MnBa2TeO6 (Fm-3m); PBE0 (remark: not the ground state); cell volume per atom: 13.9 Å^3/atom; vs expt.: volume 13.91 Å³/atom (diffraction)
GaPdZrLi (I-4m2); PET-OMat-S+D3(BJ) (machine-learned potential); cell volume per atom: 15.3 Å^3/atom
GaAlIn2As2Sb2 (Pm); AM05; cell volume per atom: 28.6 Å^3/atom
Cd4HgSe2Te3 (R3m); DFT-PBEsol; cell volume per atom: 31.8 Å^3/atom